Computed values

Ag6 F12 Sb1 (R-3) by r2SCAN meta-GGA => elastic constant (C15) 0.0 GPa
Cl4 Cs2 I2 Pd1 (I4/mmm) by r2SCAN+rVV10 => volume 32.0 Å³/atom; vs experimental value: volume 33.15 Å³/atom (diffraction)
Li2BaNpF8 (C2) by r2SCAN+U => site moments (Np) 2.62 μB
Al3 Au3 Sr1 (Pmmn) by r2SCAN meta-GGA => field gradient Vzz (Sr) -1.69 ×10²¹ V/m², field gradient's asymmetry (Sr) 0.93, quadrupole coupling size (Sr) 12.4 MHz, highest NQR line (Sr) 1.92 MHz